Computed values

WC gives NaAlBiH in No. 186 a mean atomic volume of 23.5 Å³/atom. r2SCAN+SOC gives ordered Sr₀.₅Ca₀.₅Cd in No. 225 a mean atomic volume of 30.4 Å³/atom. HISS+SOC predicts that AgCuInGaTe₄ in No. 82 has a mean atomic volume of 30.3 Å³/atom. DFT-r2SCAN gives ordered K₀.₅Rb₀.₅GaTe₂ in No. 97 a mean atomic volume of 33.7 Å³/atom. DFT-HSE06 predicts that V2Ru2CoPt3 in Fmmm has a mean atomic volume of 13.3 Å³/atom. Stillinger-Weber (force field) gives ordered Cd₀.₆Zn₀.₄Se₀.₈Te₀.₂ in No. 8 (under 4 GPa pressure) a mean atomic volume of 25.1 Å³/atom. PET-OMAD-S (machine-learned potential) predicts that ordered Cs₀.₅Na₀.₅H₂N in No. 6 has a mean atomic volume of 15.6 Å³/atom. PET-OMat-S (machine-learned potential) predicts that ZnCd₂STe₂ in No. 21 has a mean atomic volume of 27.2 Å³/atom. HSE03 gives Nb3B4 in Immm a mean atomic volume of 10.3 Å³/atom. Measurements on it find a volume of 10.97 Å³/atom (diffraction). MS-B86bl predicts that β-Sn in I41/amd (+0.5% uniaxial strain along [100]) has a mean atomic volume of 27.4 Å³/atom. Experiment gives unstrained Sn (I41/amd) a volume of 27.06 Å³/atom (298 K, diffraction). GAM predicts that CoSb2-type IrN₂ (+1.5% uniaxial strain parallel to [100]) has a mean atomic volume of 9.5 Å³/atom. DFT (LDA) predicts that ZnNb₂B₆ in No. 191 has a mean atomic volume of 8.8 Å³/atom.